First-principles data

* Mo-Ir-Co compound Mo₂IrCo₅ [Amm2], +2.25% [010]/[100] shear strain: SCAN DOS near E_F (about ±0.2 eV) 0.546 states/eV per atom, spin polarization ratio near the Fermi energy 18.67 %, maximum spin magnetic moment on a single atom 1.169 Bohr magnetons
* Sc4SnPTe2 [P2/m]: r²SCAN theoretical electronic band gap 0.00 eV
* cobalt nitride Co₆N [P-31m], ISPIN = 1: PBEsol DOS near E_F (about ±0.2 eV) 2.474 states/eV per atom, energy relative to the ferromagnetically initialized state 127.5 meV per Co atom
* Ti3WRu3Co [P4mm]: LDA+SOC total magnetic moment per atom 0.18 μB/atom
* C₂N₂O₆S₂ [C2/c], at p = 4.5 GPa: LDA CBM effective mass 2.74 m₀
* rubidium praseodymium sulfide RbPrS₂ [R-3m], -0.75% equibiaxial strain in (0001): PBEsol volume 27.9 Å3/atom [observed: unstrained RbPrS2 (R-3m): volume = 29.44 Å³/atom (293 K, diffraction)]
* BaYCuTe₂Se [Cmc2₁]: PET-OMat-S (machine-learned potential) isotropic shear modulus μ (Hill approximation) 17.58 GPa, VRH-averaged elastic modulus E 45.39 GPa, Voigt-Reuss-Hill Poisson ratio ν_VRH 0.291, polycrystalline P-wave velocity 3.234 km/s, speed of sound (shear waves, polycrystal) 1.757 km/s, θ_D from the mean sound velocity 187.2 K
* HgTlN3O6 [R3]: HSE06 CBM effective mass 0.46 m₀
* TiRhPtCu [Pmmm], at 1.5 GPa: HISS volume 13.5 Å3/atom
* SiC [P3m1], [1-100] axis strained uniaxially by -1%: HSE06+BSE optical reflectance for 589 nm light 21.05 %, refractive index at 589 nm 2.696 [observed: unstrained SiC (moissanite, P63mc): refractive index = 2.69 (single crystal)]
* C₂MgN₂Se₂ [P2₁/c], at p = 3 GPa: rVV10 orientationally averaged effective hole mass (harmonic average) 0.768 m₀
* C30H36Br2N2O4 [P-1]: SevenNet-0+D3(BJ) (machine-learned potential) formation enthalpy -0.28 eV/atom
* Mg2SnO4 [C2/m], -0.75% uniaxial strain along [100]: r²SCAN distance from O to its farthest first-shell neighbor 2.123 Å, ⟨ε_⊥⟩ 0.193 %
* ordered WS₀.₅Se₀.₅Te [P3m1]: revTPSS (remark: doubtful: it includes the strain energy of another functional's geometry) formation enthalpy -0.34 eV/atom
* Pd-Ni-In-Sn compound PdNi₆In₃Sn₂ [P-3m1]: rMS-RPBEl DOS near E_F (about ±0.4 eV) 0.522 states/eV per atom
* Nb₂ZrSe₄Te₂ [P-3m1]: PET-MAD-S 1.6 (machine-learned potential) (remark: doubtful: it includes the strain energy of another functional's geometry) formation enthalpy -1.00 eV/atom